DFT results

In the lab, MgO (magnesia, Fm-3m) at ambient pressure shows a band gap of 7.8 eV. According to GW (G0W0@PBE), the magnesium oxide MgO (No. 225) (9 GPa) has a computed electronic band gap of 7.96 eV.

At the HSEsol level, Zr2SSe3 (P3m1) shows a computed electronic band gap of 0.73 eV.

Experiment gives Mg0.5Zn0.5O (alloy) a band gap of 4.5 eV (film, metastable solid solution). According to HSE06@PBE, the magnesium zinc oxide MgZnO<sub>2</sub> (No. 166) has a computed electronic band gap of 4.46 eV.

At the HSE06@PBE level, AlPS<sub>4</sub> (No. 112) (biaxial ε<sub>∥</sub> = +3%, (001) plane) shows a computed electronic band gap of 3.56 eV.

As measured, Na0.5Bi0.5TiO3 (alloy, R3c) has an optical gap of 3.03 eV (ceramic, UV-visible). According to HSE03, the sodium bismuth titanium oxide NaBiTi<sub>2</sub>O<sub>6</sub> (No. 225) has a computed electronic band gap of 2.60 eV.

When unstrained AlSb (zincblende, F-43m) is measured, the band gap is 1.6 eV (0 K). According to DFT (PBE), the aluminum antimonide AlSb (No. 216) (biaxial ε<sub>∥</sub> = +3%, (001) plane) has a computed electronic band gap of 0.79 eV.

According to DFT (PBEsol), CuBSi (No. 194) has a computed electronic band gap of 0.00 eV.

According to TPSS, the rubidium platinum silicide Rb<sub>2</sub>PtSi<sub>2</sub> (No. 164) has a computed electronic band gap of 0.17 eV.

At the rSCAN level, the ruthenium iridium oxide RuIr<sub>3</sub>O<sub>8</sub> (No. 148) (biaxial ε<sub>∥</sub> = +3%, (11-20) plane) shows a computed electronic band gap of 0.00 eV.

According to GW (G0W0@LDA), Al2PAs (P3m1) (+2.4% biaxial strain in the (0001) plane) has a computed electronic band gap of 1.95 eV.

At the RPBE level, Li2AlGa2As (P3m1) (+3% biaxial strain in the (10-10) plane) shows a computed electronic band gap of 0.00 eV.

Measurements on CoAl (Pm-3m) find a band gap of 0 eV (metallic, no gap). At the DFT-LDA level, CoAl intermetallic (No. 8) shows a computed electronic band gap of 0.00 eV.

At the DFT (PBEsol) level, Hf2GeSiO8 (I-4) shows a computed electronic band gap of 4.51 eV.

At the WC level, Lu2Sc2Si3 (P-6m2) (at 2 GPa) shows a computed electronic band gap of 0.00 eV.

At the GLLB-SC level, Sn2PtS5Se (P3m1) shows a computed electronic band gap of 1.13 eV.

According to optB86b-vdW, Mo2ReSe8W (Pmm2, orthorhombic) (biaxially strained by +2% in the (010) plane, cell otherwise fixed) has a computed electronic band gap of 0.00 eV.

According to r²SCAN0, Pb2CdSSe2 (Immm) has a computed electronic band gap of 1.74 eV.

As measured, Bi2Te1.5S1.5 (alloy, R-3m) has a band gap of 0.2 eV (ARPES at 10-80 K). At the optB88-vdW level, Bi4S3Te3 (R3m) shows a computed electronic band gap of 0.30 eV.

As measured, GaAl2N3 (alloy, P63mc) has a band gap of 4.87 eV (film, optical transmittance and reflectance). At the DFT-LDA level, GaAl2N3 (C222) shows a computed electronic band gap of 3.30 eV.

At the r2SCAN meta-GGA level, the bismuth aluminum oxide Bi<sub>3</sub>AlO<sub>6</sub> (No. 146) shows a computed electronic band gap of 2.57 eV.

According to HSE06 hybrid DFT, monoclinic NaOH (P21/m) (-1% biaxial strain in the (001) plane) has a computed electronic band gap of 4.89 eV.

According to HSE06@PBE, InAl<sub>3</sub>PAs<sub>3</sub> (No. 6) has a computed electronic band gap of 1.75 eV.

Measurements on CuBS2 (I-42d) find an optical gap of 3.61 eV (at an unstated temperature, by diffuse reflectance, on a powder). According to HSE06 hybrid DFT, CuBS2 (I-42d) has a computed electronic band gap of 2.76 eV.

At the DFT (PBEsol) level, Pt2Mo-type MoNi<sub>2</sub> (biaxial ε<sub>∥</sub> = +2%, (001) plane) shows a computed electronic band gap of 0.00 eV.

According to HSE06@PBE, SnSiO<sub>4</sub> (No. 65) has a computed electronic band gap of 4.05 eV.

According to DFT (PBEsol), MgZn<sub>4</sub>S<sub>4</sub>Se (No. 160) (ε_[1-100] = +0.75%, uniaxial) has a computed electronic band gap of 1.71 eV.

According to HSE06@PBE, α-BeSO<sub>4</sub> (6 GPa) has a computed electronic band gap of 9.34 eV.

At the HSE06 hybrid DFT level, BaGeF<sub>6</sub> (No. 166) shows a computed electronic band gap of 7.94 eV.

At the DFT (PBEsol) level, the strontium calcium ruthenium oxide SrCaRu<sub>2</sub>O<sub>6</sub> (No. 38) (+1.6% [001] uniaxial strain, lateral dimensions fixed) shows a computed electronic band gap of 0.00 eV.

At the HSE06 hybrid DFT level, Ga<sub>4</sub>Al<sub>4</sub>N<sub>5</sub>P<sub>3</sub> (No. 6) (remark: doubtful: the step to a band edge, which was taken from another method's bands, may not hold here) shows a computed electronic band gap of 0.00 eV.

At the optB88-vdW level, Cs2NaAlCl6 (Fm-3m, cubic) shows a computed electronic band gap of 3.95 eV.

At the WC level, LaCrGe2 (Cmcm) shows a computed electronic band gap of 0.00 eV.